Computed values

When unstrained ZnO (P63mc) is measured, the volume is 11.90 Å³/atom (298 K, diffraction). B3 ZnO (-0.8% (110) biaxial strain) was studied in Tersoff (force field), where its average volume per atom equals 12 Å³ per atom. Within SevenNet-l3i5 (machine-learned potential), rhombohedral K₃TeO₃F₃ (R3) is found to have a polycrystalline shear modulus in the Voigt-Reuss-Hill approximation of 14.99 GPa, a Hill Young's modulus E_H of 38.63 GPa, an elastic modulus C11 of 56.22 GPa, an elastic modulus C12 of 26.13 GPa, an elastic modulus C13 of 20.83 GPa and an elastic modulus C33 of 35.50 GPa. Within optB88-vdW, ZrGe (Cmcm) is found to have a density of electronic states g(E) within roughly 0.2 eV on either side of the Fermi level of 0.415 states/eV per atom and a mean magnitude of the group velocity on the Fermi surface of 3.869 10⁵ m/s. Within BEEF-vdW, tetragonal VMo₂ (I4/mmm) is found to have an average volume per atom of 15 Å³ per atom. monoclinic V₂MoTe₆ (C2/m) (-2.25% [010] uniaxial strain) was studied in r2SCAN+D3(BJ), where its density of electronic states g(E) within roughly 0.2 eV on either side of the Fermi level equals 0.386 states/eV per atom, its strain-induced change in total energy equals 4.586 meV per atom and its uniaxial stress σ (positive in tension) equals -2.483 GPa. Within r²SCAN, L12 FePd₃ (pressurized to 10 GPa) (remark: without LO-TO splitting) is found to have a top zone-centre optical mode of 244 cm-1. tetragonal Al₂CO (I4̄2d) (+2% [100] uniaxial strain, lateral dimensions fixed) was studied in mBJ, where its calculated bandgap energy equals 2.9 eV. rhombohedral GaAlB₂N₄ (R3m) was studied in M11-L, where its hole effective mass (harmonic mean over directions) equals 0.678 m_0. monoclinic Cd₄SeO₃ (Cm) was studied in GGA-PBEsol, where its average volume per atom equals 17 Å³ per atom. Within LDA (VWN), hexagonal PtCo₂Cu₃ (P6̄m2) is found to have a calculated bandgap energy of 0.0 eV. monoclinic InGa₂SbAs₂ (Cm) was studied in GGA-PBEsol, where its bulk modulus equals 58 GPa. monoclinic Ta₂NbCN₂ (Pm) ([100], [010] shear strain component = +4.5%) was studied in r²SCAN, where its density of electronic states g(E) within roughly 0.2 eV on either side of the Fermi level equals 0.216 states/eV per atom, its strain-induced change in total energy equals 11.04 meV per atom and its shearing stress (τ) equals 6.726 GPa. Within DFT-LDA, tetragonal Mg₅Ni (P4/mmm) is found to have a formation energy of 0.0 eV per atom. Within PET-OMat-S (machine-learned potential), tetragonal SrMgPdGe₂ (I4̄m2) is found to have a frequency of the lowest Γ-point optical mode (negative values denote imaginary frequencies) of 85.59 cm-1. Within MS2, Sr2InSbO6 (C2/m) is found to have a m_e* of 0.33 m_0. Within GGA-PBEsol, cubic TiNi₂ (Fd3̄m) (+1.6% [001] uniaxial strain, lateral dimensions fixed) is found to have a frequency of the lowest Γ-point optical mode (negative values denote imaginary frequencies) of -38.10 cm-1. Within HSE, tetragonal Ba₃Ga₂O₆ (I4/mmm) is found to have a calculated bandgap energy of 2.4 eV. Within HISS+SOC, trigonal Sb₃AlN₃P (P3m1) is found to have a calculated bandgap energy of 0.0 eV. Within WC, tetragonal Y₂ZrAs₃ (I4/mmm) is found to have a calculated bandgap energy of 0.0 eV. Within r²SCAN, W3Ge5As (C2) is found to have a density of electronic states g(E) within roughly 0.2 eV on either side of the Fermi level of 0.311 states/eV per atom. tetragonal LaSb₂O₄I (P4/mmm) was studied in HLE17, where its hole effective mass (harmonic mean over directions) equals 0.722 m_0. TaTiVCu (Ama2) was studied in WC, where its density of electronic states g(E) within roughly 0.4 eV on either side of the Fermi level equals 1.086 states/eV per atom. Ba3OS2 (P-3m1) was studied in GGA-PBEsol, where its m_e* equals 0.45 m_0. CoNiGeSi3 (R3m) was studied in GGA-PBEsol, where its frequency of the lowest Γ-point optical mode (negative values denote imaginary frequencies) equals 101.4 cm-1. Within r2SCAN+D3(BJ), 1T-VS₂ (P3̄m1) (+2.4% [112̄0] uniaxial strain) is found to have an average volume per atom of 18 Å³ per atom. Within PET-OMat-S (machine-learned potential), cubic WFeCoSi (F4̄3m) (at the lattice parameters of NbFeCoSi) is found to have a frequency of the lowest Γ-point optical mode (negative values denote imaginary frequencies) of 143.6 cm-1. monoclinic IBr (P2₁/c) (pressurized to 3 GPa) was studied in r2SCAN+D3(BJ), where its average volume per atom equals 32 Å³ per atom. orthorhombic LaYAl₂ (Amm2) was studied in r²SCAN, where its average volume per atom equals 28 Å³ per atom. Within GGA-PBEsol, trigonal BaNbBiO₆ (P312) is found to have a frequency of the lowest Γ-point optical mode (negative values denote imaginary frequencies) of 43.26 cm-1, a direction-averaged optical dielectric constant of 4.889 and a directionally averaged long-wavelength refractive index of 2.211. Within HSE, monoclinic KAgZn₃O₄ (Cm) is found to have an average volume per atom of 14 Å³ per atom. rhombohedral CoFeO₃ (R3c) was studied in GGA-PBEsol, where its polycrystalline shear modulus in the Voigt-Reuss-Hill approximation equals 86.15 GPa, its Hill Young's modulus E_H equals 209.6 GPa, its Poisson's ratio (Voigt–Reuss–Hill average) equals 0.216, its longitudinal acoustic velocity (polycrystalline average) equals 6.244 km/s, its polycrystalline transverse sound velocity equals 3.756 km/s and its θ_D^el equals 597.8 K. Within GGA-PBEsol, rhombohedral Na₂ScO₆Br (R3̄) is found to have a θ_D^el of 631.9 K.